Simulation summary

We ran r²SCAN on Ni<sub>2</sub>Sb<sub>3</sub>Te (space group P2<sub>1</sub>) and found that its volume per atom is 20.8 Å^3/atom.

When AgHg2O2F (space group C2/m) is calculated with r2SCAN+rVV10, the E<sub>form</sub> is -0.59 eV/atom.

We ran HSE06 on KLi<sub>2</sub>LaF<sub>6</sub> (space group Fm-3m) and found that its volume per atom is 11.1 Å^3/atom.

When dolomite-type MgCd(CO<sub>3</sub>)<sub>2</sub> is calculated with r2SCANh, the volume per atom is 10.2 Å^3/atom. Measurements on it find a volume of 10.30 Å³/atom (diffraction).

We ran r²SCAN on Pt<sub>6</sub>Sb (space group P4/mmm) and found that its crystallographic density D<sub>x</sub> is 18.04 g/cm³, its cohesive energy (E<sub>coh</sub>) is 5.37 eV/atom and its total density of states (TDOS) at E<sub>F</sub> is 0.695 per eV per atom.

We ran r2SCAN+rVV10 on Ta<sub>2</sub>NbBr<sub>6</sub>Cl (space group I4/mmm) and found that its crystallographic density D<sub>x</sub> is 5.81 g/cm³ and its cohesive energy (E<sub>coh</sub>) is 4.43 eV/atom.

We ran r²SCAN on Fe<sub>2</sub>RhIr (space group Fm-3m) and found that its maximum local magnetic moment is 3.39 Bohr magnetons, its magnetization is 0.00 T, its abs((N_↑ − N_↓)/(N_↑ + N_↓)) at E<sub>F</sub> is 0.0 % and its ferromagnetic stabilization energy relative to the lowest competing magnetic order is -42 meV per magnetic atom.

When nickel monoaluminide (space group P2<sub>1</sub>3) (compare: structure) is calculated with LDA against the same structure, the LDA energy above the lower-energy polymorph in the trial report is 28 meV atom⁻¹.

We ran r2SCAN+rVV10 on CrV<sub>3</sub>O<sub>4</sub> (space group Fmm2) and found that its computed bandgap is 0.42 eV.

When CaOs3P3 (space group Fmmm) is calculated with r2SCAN+rVV10, the E<sub>form</sub> is -0.55 eV/atom.

When Eu<sub>2</sub>RhH<sub>5</sub> (space group I4mm) is calculated with r²SCAN, the net spin moment is 1.75 μB per atom.

We ran HSE06 on NiMnS<sub>2</sub> (space group Pmc2<sub>1</sub>) and found that its computed bandgap is 0.24 eV.